Computed values

Crystal  Symmetry  Case  Method  Remark  Result  measured
ordered Sr₀.₂₅Ca₀.₇₅Po  Pm3̄m  +1% biaxial strain in the (110) plane  HSE06  -  theoretical min. direct gap 2.135 eV; median optical transition energy 5.137 eV; energy relative to the unstrained structure 2.504 meV/atom; mean in-plane stress (negative in compression) 0.580 GPa  -
Ti₃S₄Te₂  C2/m  on the lattice of Hf3S4Te2  EV93  doubtful: the average over energy may be far from the value at the Fermi level itself, and can even change the other way  density of states within about 0.2 eV of the Fermi energy 0.407 states/eV per atom  -
GaB₃N₂P₂  -  2D sheet, +2% uniaxial strain in its plane, at right angles to a shortest lattice vector, other dimensions held  vdW-DF3-opt2  doubtful  electron affinity χ 3.71 eV  -
Nb-In compound Nb₅In₃  Cmmm  -  HSE06  -  volume per atom 18.9 Å³/atom  -
rock salt ZnO  Fm3̄m  -  PET-OMat-S (machine-learned potential)  -  volume per atom 10.2 Å³/atom  ZnO (P63mc): volume 11.80 Å³/atom (diffraction)
Pb₂TiRuO₆ (lead titanium ruthenium oxide)  P4/mmm  -  r2SCAN  -  volume per atom 12.3 Å³/atom  -
MnInSi (manganese indium silicide)  Pnma  -  PBEsol  -  incompressibility 110 GPa  -
ordered MgSn₀.₅Si₀.₅As₂  I4̄  +2% biaxial strain in the (100) plane  PBEsol  -  optical absorption threshold at 10 per micron 1.712 eV; reflectance at 589 nm 42.34 %; n(589 nm) 4.045; extinction coefficient k at 589 nm 1.615; n(193 nm) 1.162; extinction coefficient k at 193 nm 2.408  -